Calculated properties

DFT (r2SCAN) run on tetragonal CaY₃O₂N₂ (105) (space group I4/mmm, tetragonal) finished: work function = 2.6 eV
DFT (PBEsol) run on trigonal TiMo₂C₂ (101̄1) (space group P3̄m1, trigonal) finished: work function = 3.9 eV
rev-vdW-DF2 run on monoclinic Sb₂Te₃ (space group C2/m, monoclinic) finished: computed E_gap = 0.0 eV; vs experiment: Sb2Te3 (R-3m): band gap 0.28 eV
r2SCAN+rVV10 run on orthorhombic CuPS (space group Pnma, orthorhombic) finished: shear modulus = 44 GPa, elastic modulus = 114 GPa